Computed values

With GGA-PBE, we obtain for F substituting for N (next to 6 Zr) in Hf3Zr4N7 (P-1) (1 in 14) an electronic density of states near the Fermi level (within about 0.4 eV) of 0.333 states/eV per atom.

As measured, AgInTe2 (I-42d) has a band gap of 0.95 eV (300 K, thermal gap). Calculations on orthorhombic AgInTe2 (#43) with HSE06@PBE yield a calculated Eg of 0.9 eV.

Calculations on orthorhombic Cd3SnS4 (#65) with PBE+D3 (remark: doubtful: the average over energy may be far from the value at the Fermi level itself, and can even change the other way) yield an electronic density of states near the Fermi level (within about 0.4 eV) of 0.119 states/eV per atom.

Experimentally, ZrN (Fm-3m) has a Debye temperature of 515 K (B1, calorimetric, computed per mole of metal atoms, not per mole of all atoms, low-temperature specific heat). With PET-MAD-S 1.6 (machine-learned potential), we obtain for rock salt ZrN (#225) a polycrystalline longitudinal sound velocity of 7.327 km/s, a speed of sound (shear waves, polycrystal) of 4.289 km/s and a Debye temperature from elastic constants of 615.7 K.

Calculations on TaVO5 (P2/m) with GGA-PBE yield a crystallographic density Dx of 4.564 g/cc, a mean NN distance of 1.794 Å, a unit-cell parameter a of 5.511 Å, a b-axis length of 3.466 Å, a lattice constant c of 11.88 Å and a cell angle beta (conventional cell) of 91.60 °.

Calculations on gallium-site cadmium (Cd_{Ga}) in rhombohedral InGaO3 (#148) (1-in-8 replacement) with vdW-DF-C09 yield a total magnetization of the cell of 1 Bohr magnetons and a largest single-site spin moment (m_max) of 0.113 Bohr magnetons.

Calculations on Sn2GeC3N8 (Pm) with GGA-PBE yield a cell volume per atom of 10 Å3/atom.

With MACE-MPA-0 (machine-learned potential), we obtain for monoclinic ordered Zr0.5Ti0.5O2 (#11) a cell volume per atom of 11 Å3/atom.

With r²SCAN+D3(BJ), we obtain for a free-standing 2D crystal of monoclinic GaSe (#12) (2L) an average electron effective mass of 0.33 m_0.

With GGA-PBEsol, we obtain for a (11-20) slab of trigonal PtSeTe (#156) (film thickness 5.9 Å) an electronic density of states near the Fermi level (within about 0.2 eV) of 0.340 states/eV per atom.

When In0.5Al0.5P (alloy, F-43m) is measured, the smallest direct gap is 2.69 eV (film, 5 K). With PBE0@PBE, we obtain for a neutral aluminum antisite on the indium site (Al_{In}) in orthorhombic ordered In0.5Al0.5P (#26) (supercell of 32 atoms) a calculated maximum gap around the Fermi energy of 2.881 eV and a calculated gap between the highest occupied and lowest unoccupied levels of 2.881 eV.

Calculations on a (1 0 0) slab of orthorhombic MnP (#62) (film thickness 5.1 Å) with GGA-PBEsol yield a workfunction of 4.9 eV.

With GGA-PBEsol, we obtain for GdCo3Ni2 (P6/mmm) a net magnetic moment μ of 1.9 μB per atom.

With GGA-PBEsol, we obtain for trigonal PtSTe (#156) a unit-cell parameter a of 3.827 Å and a lattice constant c of 4.772 Å.

With r²SCAN+rVV10, we obtain for a free-standing 2D crystal of hexagonal PbBr2 (#186) (2L) (remark: doubtful) a harmonic average of the effective mass of holes over crystal directions of 2.732 m_0.

Calculations on a neutral missing nitrogen atom (V_{N}) (next to 3 Nb and 3 Zr) in rhombohedral Hf2Zr2NbN5 (#160) (supercell of 40 atoms) with GGA-PBE yield an electronic density of states near the Fermi level (within about 0.4 eV) of 0.345 states/eV per atom.

Calculations on a (11-20) slab of rhombohedral BaSrCuO2Br (#160) (film thickness 4.1 Å) with GGA-PBE yield an E_vac − E_VBM of 3.2 eV.

With PET-OMAD-S (machine-learned potential), we obtain for Pt4InSb (C2/m) a heat of formation of -0.2 eV per atom.

With LDA, we obtain for a (0 1 0) slab of nisbite (NiSb2) (film thickness 12.7 Å) a specific surface energy of 1.1 J m⁻².

Calculations on orthorhombic HfSnGeSiO8 (#44) with GGA-PBEsol (remark: doubtful: the cell and its end members may not have kept one structure) yield an alloy formation enthalpy from the Imm2 parent compounds Sn2GeSiO8 and Hf2GeSiO8 of 5.538 meV/atom.

Calculations on trigonal ordered Al1.5Ga0.5NP (#156) with GGA-PBEsol (remark: doubtful: the cell and its end members may not have kept one structure) yield an alloy formation enthalpy from the P3m1 parent compounds Al2NP and Ga2NP of 33.01 meV/atom.

Calculations on carbon-site nitrogen (N_{C}) (site 2 of 2) in epsilon-W2C (1-in-9 replacement) with GGA-PBE yield an electronic density of states near the Fermi level (within about 0.4 eV) of 0.574 states/eV per atom.

Calculations on BaZrAl4Si3Ge (Pm) with MACE-MPA-0 (machine-learned potential) yield a speed of sound (shear waves, polycrystal) of 2.938 km/s and a Debye temperature from elastic constants of 352.8 K.

With GGA-PBE, we obtain for Si3CGe2 (P3m1) an electronic density of states near the Fermi level (within about 0.4 eV) of 0.124 states/eV per atom.